C₄H₁₂Br₆O₄Ta₂ [P1̄, triclinic], (001) in-plane biaxial strain of -1.5% / HSE06+D3 / calculated lowest direct bandgap 3.641 eV / strain energy per atom 0.725 meV/atom / average in-plane stress (tensile positive) -0.382 GPa
BP [P6₃/mmc, hexagonal], (0001) in-plane biaxial strain of -0.75% / B1WC / calculated lowest direct bandgap 1.434 eV; vs measured: BP (F-43m): smallest direct gap 4.25 eV (film, photo- and electroreflectance)
B1 YN, (110) in-plane biaxial strain of -1.6% / GW (G₀W₀@r²SCAN) / calculated lowest direct bandgap 1.100 eV; vs measured: unstrained YN (Fm-3m): smallest direct gap 1.45 eV (powder, optical absorption edge)
Al₂YInN₄ [P3m1, trigonal] / GW (G₀W₀@PBEsol) / calculated lowest direct bandgap 2.251 eV
SnCaBaO₄ [Cmc2₁, orthorhombic] / HSE06 / calculated lowest direct bandgap 4.498 eV
CaTiAs2O8 [C2/m] / DD-PBE0 / calculated lowest direct bandgap 4.678 eV / median ħω of optical transitions 11.29 eV
LiYbO2 [I41/amd] / mBJ (remark: 4f levels left out) / calculated lowest direct bandgap 6.949 eV
ZnCdPb₂Se₄ [Pm, monoclinic], under 0.5 GPa / rMS-RPBEl / calculated lowest direct bandgap 1.918 eV
Cd2Zn3Se3Te2 [R3m], on the lattice of Hg2Zn3Se3Te2 / HSE06 / calculated lowest direct bandgap 0.823 eV
KO [Cmce, orthorhombic], uniaxially strained by +1.5% along [100], zero transverse strain / PBEsol / calculated lowest direct bandgap 2.515 eV
Bi₂NiRuTi₂ [I4̄2d, tetragonal] / HSE06 / calculated lowest direct bandgap 0.867 eV
CH₇N₇O₄ [Pc, monoclinic], under 1 GPa / EV93 / calculated lowest direct bandgap 2.506 eV